formula & symmetry & case & functional & result & observed \\
\hline
Mo2Nb2CN3 & #156 & - & DFT (PBE) & ρ 8.405 g/cm³; nearest-neighbor distance averaged over all atoms 2.201 Å; lattice parameter a 2.928 Å; length of lattice vector c 11.49 Å; average distance from the Nb site to its 6 nearest neighbors 2.225 Å & - \\
BiRuTi2O6 & #146 & - & DFT (PBEsol) & ρ 7.375 g/cm³; nearest-neighbor distance averaged over all atoms 2.013 Å; lattice parameter a 5.452 Å; length of lattice vector c 13.17 Å; mean first-shell distance at the Ti site 1.989 Å & - \\
LuSbO3 & #148 & - & r2SCAN meta-GGA & ρ 7.546 g/cm³; nearest-neighbor distance averaged over all atoms 2.056 Å; lattice parameter a 5.974 Å; length of lattice vector c 14.73 Å; average distance from the Lu site to its 6 nearest neighbors 2.256 Å & - \\
Mg2CdSnSe4 & #25 & - & rev-vdW-DF2 & ρ 4.477 g/cm³; nearest-neighbor distance averaged over all atoms 2.681 Å; lattice parameter a 7.345 Å; unit-cell edge length b 7.359 Å; length of lattice vector c 4.087 Å; average distance from the Se site to its 4 nearest neighbors 2.738 Å & - \\
CuAuBr2 & R-3m & - & r2SCAN meta-GGA & ρ 8.157 g/cm³; nearest-neighbor distance averaged over all atoms 2.722 Å; lattice parameter a 3.795 Å; length of lattice vector c 20.58 Å; average distance from the Cu site to its 6 nearest neighbors 2.656 Å & - \\
Al3P2As & #164 & - & r2SCAN meta-GGA & ρ 3.601 g/cm³; nearest-neighbor distance averaged over all atoms 2.532 Å; lattice parameter a 3.598 Å; length of lattice vector c 8.960 Å; average distance from the Al site to its 6 nearest neighbors 2.559 Å & - \\
In2Al2GaP5 & C2 & - & DFT (PBEsol) & ρ 3.813 g/cm³; nearest-neighbor distance averaged over all atoms 2.397 Å; lattice parameter a 12.52 Å; unit-cell edge length b 5.621 Å; length of lattice vector c 8.855 Å; β angle of the conventional unit cell 134.7 ° & - \\
CdInS2Cl & #10 & - & r2SCAN meta-GGA & ρ 4.472 g/cm³; nearest-neighbor distance averaged over all atoms 2.575 Å; lattice parameter a 4.208 Å; unit-cell edge length b 3.714 Å; length of lattice vector c 7.924 Å; β angle of the conventional unit cell 101.5 ° & - \\
MnPtSb & #129 & - & DFT (PBEsol) & ρ 10.44 g/cm³; nearest-neighbor distance averaged over all atoms 2.665 Å & MnPtSb (C1b, F-43m): density = 10.38 g/cm³ (slowly cooled from 850 C, ordered) \\
YAl3O6 & R3 & - & DFT (PBE) & ρ 4.465 g/cm³; nearest-neighbor distance averaged over all atoms 1.920 Å; lattice parameter a 5.066 Å; length of lattice vector c 13.35 Å; average distance from the Al site to its 6 nearest neighbors 1.949 Å & - \\
GeSi3C4 & #8 & - & DFT (PBEsol) & ρ 3.966 g/cm³; nearest-neighbor distance averaged over all atoms 1.894 Å; lattice parameter a 11.56 Å; unit-cell edge length b 3.112 Å; length of lattice vector c 5.390 Å; β angle of the conventional unit cell 117.8 ° & - \\
Mg2AsCl & #160 & - & PBE+D3(BJ) & ρ 2.588 g/cm³; nearest-neighbor distance averaged over all atoms 2.525 Å; lattice parameter a 4.355 Å; length of lattice vector c 18.63 Å; average distance from the Cl site to its 3 nearest neighbors 2.641 Å & - \\
ScHfMn4 & F-43m & - & DFT (PBEsol) & ρ 9.065 g/cm³; nearest-neighbor distance averaged over all atoms 2.570 Å; lattice parameter a 6.874 Å; average distance from the Mn site to its 6 nearest neighbors 2.430 Å & - \\
ScAl5N6 & #156 & - & DFT (PBEsol) & ρ 3.296 g/cm³; nearest-neighbor distance averaged over all atoms 1.908 Å; lattice parameter a 3.141 Å; length of lattice vector c 15.56 Å; average distance from the Sc site to its 4 nearest neighbors 2.038 Å & - \\
Hg2PbP2 & #63 & - & DFT (PBEsol) & ρ 9.599 g/cm³; nearest-neighbor distance averaged over all atoms 2.571 Å; lattice parameter a 3.229 Å; unit-cell edge length b 13.18 Å; length of lattice vector c 10.90 Å & - \\
WP & #186 & - & DFT (PBE) & ρ 10.87 g/cm³; nearest-neighbor distance averaged over all atoms 2.401 Å; lattice parameter a 3.047 Å; length of lattice vector c 8.163 Å; average distance from the P site to its 4 nearest neighbors 2.413 Å & WP (MnP-type, Pnma): density = 12.3 g/cm³ \\
WRu & #123 & - & DFT-LDA & ρ 16.46 g/cm³; nearest-neighbor distance averaged over all atoms 2.715 Å; lattice parameter a 2.758 Å; length of lattice vector c 3.776 Å; average distance from the Ru site to its 8 nearest neighbors 2.715 Å & - \\
C15 LaNi2 & - & +1% biaxial strain in the (110) plane & DFT (PBE) & ρ 8.413 g/cm³; nearest-neighbor distance averaged over all atoms 2.746 Å; shortest La–neighbor distance in the first coordination shell 3.038 Å; longest La bond length in the first coordination shell 3.210 Å; lattice strain Δd/d0 of the (110) planes -1.065 % & - \\
Ca2ZrHfO6 & #160 & - & DFT (PBE) & ρ 5.198 g/cm³; nearest-neighbor distance averaged over all atoms 2.096 Å; lattice parameter a 5.800 Å; length of lattice vector c 14.67 Å; shortest interatomic distance involving Zr 2.030 Å & - \\
FeCoPt2 & #160 & - & DFT (PBEsol) & ρ 15.76 g/cm³; nearest-neighbor distance averaged over all atoms 2.509 Å; lattice parameter a 2.695 Å; length of lattice vector c 25.38 Å; shortest interatomic distance involving Pt 2.614 Å & - \\
perovskite YVO3 & #62 & - & DFT (PBE) & ρ 5.505 g/cm³; nearest-neighbor distance averaged over all atoms 2.056 Å; lattice parameter a 5.629 Å; unit-cell edge length b 7.637 Å; length of lattice vector c 5.273 Å; average distance from the V site to its 6 nearest neighbors 2.018 Å & a = 5.605, b = 7.573, c = 5.277 Å (295 K, synchrotron powder diffraction, on the paper's own axes) \\
Au2InGaO4 & C2/m & - & r2SCAN meta-GGA & ρ 9.996 g/cm³; nearest-neighbor distance averaged over all atoms 2.039 Å; lattice parameter a 12.44 Å; unit-cell edge length b 3.151 Å; length of lattice vector c 5.495 Å; β angle of the conventional unit cell 97.85 ° & - \\
K2AuNbO4 & #187 & - & DFT (PBE) & ρ 5.028 g/cm³; nearest-neighbor distance averaged over all atoms 2.146 Å; lattice parameter a 3.706 Å; length of lattice vector c 12.00 Å; average distance from the K site to its 3 nearest neighbors 2.572 Å & - \\
wurtzite BP & - & - & DFT-LDA & ρ 3.048 g/cm³; nearest-neighbor distance averaged over all atoms 1.943 Å; lattice parameter a 3.164 Å; length of lattice vector c 5.251 Å; average distance from the B site to its 4 nearest neighbors 1.948 Å & BP (cubic, F-43m): density = 2.97 g/cm³ (theoretical density) \\
KCoF3 & #123 & - & r2SCAN meta-GGA & ρ 3.923 g/cm³; nearest-neighbor distance averaged over all atoms 2.180 Å; shortest K–neighbor distance in the first coordination shell 2.842 Å; longest K bond length in the first coordination shell 2.857 Å & KCoF3 (cubic perovskite, Pm-3m): density = 3.821 g/cm³ (298 K, X-ray density) \\
Si3Ge3N8 & R3 & - & DFT (PBEsol) & ρ 4.712 g/cm³; nearest-neighbor distance averaged over all atoms 1.765 Å; lattice parameter a 9.374 Å; length of lattice vector c 5.755 Å; average distance from the Si site to its 4 nearest neighbors 1.760 Å & - \\
MgZn3O4 & #8 & - & r2SCAN meta-GGA & ρ 4.981 g/cm³; nearest-neighbor distance averaged over all atoms 1.967 Å; lattice parameter a 10.39 Å; unit-cell edge length b 6.494 Å; length of lattice vector c 5.624 Å; β angle of the conventional unit cell 90.11 ° & - \\
CuGaSeTe & #156 & - & PBE+D3(BJ) & ρ 5.853 g/cm³; nearest-neighbor distance averaged over all atoms 2.459 Å; lattice parameter a 4.077 Å; length of lattice vector c 13.40 Å; average distance from the Cu site to its 4 nearest neighbors 2.405 Å & - \\
zinc-blende CdS & - & +2% uniaxial strain along [001] & DFT (PBEsol) & ρ 4.822 g/cm³; nearest-neighbor distance averaged over all atoms 2.529 Å; shortest Cd–neighbor distance in the first coordination shell 2.529 Å; longest Cd bond length in the first coordination shell 2.529 Å; average Poisson strain -0.845 % & unstrained CdS (cubic, F-43m): density = 4.82 g/cm³ \\
Co2P & Fm-3m & - & DFT (PBE) & ρ 7.154 g/cm³; nearest-neighbor distance averaged over all atoms 2.239 Å; lattice parameter a 5.170 Å; average distance from the Co site to its 4 nearest neighbors 2.239 Å & Co2P (Pnma): density = 7.4 g/cm³ (pycnometry) \\
GeSi7C8 & #6 & - & r2SCAN meta-GGA & ρ 3.605 g/cm³; nearest-neighbor distance averaged over all atoms 1.887 Å; lattice parameter a 5.362 Å; unit-cell edge length b 3.096 Å; length of lattice vector c 10.14 Å; β angle of the conventional unit cell 90.01 ° & - \\
IrPt2 & Immm & - & DFT (PBE) & ρ 21.16 g/cm³; nearest-neighbor distance averaged over all atoms 2.757 Å; lattice parameter a 2.801 Å; unit-cell edge length b 3.916 Å; length of lattice vector c 8.335 Å; average distance from the Ir site to its 12 nearest neighbors 2.780 Å & - \\